C7H5LaO7S (P-1): calculated and measured properties

Volume: measured: 11.18 Å³/atom (293 K, diffraction) | calculated: r2SCAN+rVV10 10.91 Å³/atom